* cubic CaTiPb₂O₆ (space group F4̄3m): HSE06 calculated smallest direct gap 3.557 eV
* ThCu2As2 (space group P-3m1): r2SCAN (remark: doubtful: the cell is unstable against strain in DFT) elastic constant C44 1.84 GPa, Poisson's ratio (Hill average) 0.404
* cubic BiTlF₆ (space group Fm3̄m), [001] axis strained uniaxially by +2.4%: HSE06 volume 21.9 Å³ per atom
* EuAg2Si2 (space group I4/mmm): PBEsol net magnetic moment 1.35 μB per atom
* rhombohedral SrLa₂SnO₆ (space group R3), R3 ordered phase, 71% dissimilar pairs: DD-PBE0 (remark: doubtful: a label or description may not fit the structure that was computed) calculated band gap 5.64 eV
* Au2In4Sb (space group I4mm): PET-OMAD-S (machine-learned potential) formation energy -0.04 eV per atom
* hexagonal SrAl₂P₂ (space group P6₃/mmc): PBEsol (remark: without LO-TO splitting) highest zone-center phonon frequency 431 cm⁻¹
* rhombohedral CdCu₃O₄ (space group R3̄m): r2SCAN density of states within about 0.2 eV of the Fermi level 0.689 states/eV per atom
* triclinic C₁₀H₁₂Br₂CuN₄O₂ (space group P1̄), at 2 GPa: rVV10 (remark: without LO-TO splitting) highest zone-center phonon frequency 3143 cm⁻¹
* orthorhombic MgAsF₅ (space group Immm): PBEsol (remark: without LO-TO splitting) highest zone-center phonon frequency 758 cm⁻¹
* trigonal HfSn₄Se₁₀ (space group P3̄m1), ε_biax = +1.5% in the (0001) plane: r2SCAN+D3(BJ) strain normal to the (0001) plane -1.205 %
* C18H12IN3O3 (space group P-1): HSE06+D3 calculated band gap 3.02 eV
* tetragonal SnAu₂GeP₄ (space group I4̄2m): r2SCAN density 6.721 g/cm³, mean distance to the nearest neighbour 2.393 Å, lattice constant a 5.447 Å, lattice constant c 11.81 Å, mean distance from the Au site to its 4 nearest neighbours 2.413 Å
* Zr2Nb2CN (space group P3m1): PBEsol volume 14.8 Å³ per atom
* wolframite-type magnesium molybdate: r2SCAN volume 10.9 Å³ per atom [experimental value: MgMoO4 (C2/m): volume = 13.23 Å³/atom (293 K, diffraction)]
* orthorhombic TiIrCoCu (space group Pmmm): MS2 calculated band gap 0.00 eV
* rhombohedral Y₄HfSi₃O₁₄ (space group R3̄m): PBEsol volume 10.8 Å³ per atom
* monoclinic C₃BrN (space group P2₁/m), at 3 GPa: HLE16 (remark: doubtful) hole mass (harmonic mean over directions) 1.692 m_e
* tetragonal ordered ScTe₀.₅S₀.₅ (space group P4/mmm): PET-OMAD-S (machine-learned potential) (remark: without LO-TO splitting) highest zone-center phonon frequency 302 cm⁻¹
* orthorhombic BaCaCd₄As₄ (space group Cmmm): CAM-B3LYP calculated smallest direct gap 2.253 eV, median energy of the optical transitions 5.412 eV
* orthorhombic TaRhCu₂ (space group Pmmn): r2SCAN density of states within about 0.2 eV of the Fermi level 0.474 states/eV per atom
* orthorhombic NbW₅Mo (space group Fmm2): HSE03 calculated band gap 0.00 eV
* hexagonal krypton (space group P6₃/mmc), at 4 GPa: HSE06+D3 calculated smallest direct gap 9.017 eV, hole mass (harmonic mean over directions) 1.296 m_e [experimental value: Kr (Fm-3m) at ambient pressure: band gap = 11.6 eV (exciton series limit in absorption and reflection)]
* orthorhombic Nb₅Ir (space group Cmmm), at 4 GPa: MS-B86bl volume 16.7 Å³ per atom